Benchmark for FeSn (P6/mmm)

### Lattice constant c
| source | value | notes |
|---|---|---|
| expt. | 4.45 Å | β, CoSn type (B35) |
| expt. | 4.449 Å | CoSn type (B35), X-ray diffraction |
| expt. | 4.448 Å | powder X-ray diffraction |
| expt. | 4.445 Å | B35 |
| DFT-PBEsol | 4.372 Å | calculated |

### Volume
| source | value | notes |
|---|---|---|
| expt. | 18.15 Å³/atom | diffraction |
| DFT (LDA) | 16.44 Å³/atom | calculated |
| DFT-PBEsol | 17.12 Å³/atom | calculated |
| MACE-MPA-0 (machine-learned potential) | 17.86 Å³/atom | calculated |

### Lattice constant a
| source | value | notes |
|---|---|---|
| expt. | 5.3 Å | β, CoSn type (B35) |
| expt. | 5.303 Å | hexagonal |
| DFT-PBEsol | 5.209 Å | calculated |

### Band gap
| source | value | notes |
|---|---|---|
| expt. | 0 eV | metallic, no gap |
| DFT-PBEsol | 0.00 eV | calculated |
| PBEsol+DMFT | 0.00 eV | calculated |
| PBEsol+SOC | 0.00 eV | calculated |
| MS2 | 0.00 eV | calculated |
| DFT (LDA) | 0.00 eV | calculated |
| TM | 0.00 eV | calculated |